First-principles data

Q: What does TASK give for Zr3SSe5 [P3m1]?
A: The calculated band gap is 1.11 eV.

Q: What does DFT-PBEsol give for BaLa2Se3 [P-3m1]?
A: The formation energy is -2.03 eV/atom.

Q: What does DFT-r2SCAN give for Li₃NbO₄ [I4/mmm]?
A: The volume is 8.9 Å³/atom.
In experiments on Li3NbO4 (C2/m), the volume is 9.48 Å³/atom (300 K, diffraction).

Task: estimate the DFT-PBEsol result for Ti₃GeN₂ [P6₃/mmc].
Answer: volume 11.4 Å³/atom

Task: estimate the r2SCAN+D3(BJ)-ATM result for Li₃Sc₃Ag₃Al₂Ga [Imm2] (-0.5% isotropic strain within the (001) plane).
Answer: volume 16.4 Å³/atom

Q: What does DFT-PBEsol give for Al₄InP₃Se₃ [Pmm2] (in the Al₄GaP₃Se₃ lattice) (remark: doubtful)?
A: The static dielectric constant is 10.3.

Task: estimate the HSE06+BSE result for SrCaI₄ [P2/m] (-1% isotropic strain within the (100) plane).
Answer: refractive index at 589 nm with excitons 2.131

Task: estimate the rVV10 result for HfZrS₄ [P2/m].
Answer: formation energy -1.70 eV/atom

Q: What does SevenNet-l3i5 (machine-learned potential) give for PbGe [Imm2]?
A: The volume is 33.5 Å³/atom.

Q: What does r2SCAN+D3(BJ) give for In₂Te₅(I)?
A: The electron effective mass is 0.33 m_e.

Q: What does PBEsol+D3(BJ) give for Li₂Ba₂PAs [P6̄m2]?
A: The hole mass (harmonic mean over directions) is 0.283 m_e.

Task: estimate the DFT-HSE06 result for SrCu2O3 [Pmmn].
Answer: volume 13.3 Å³/atom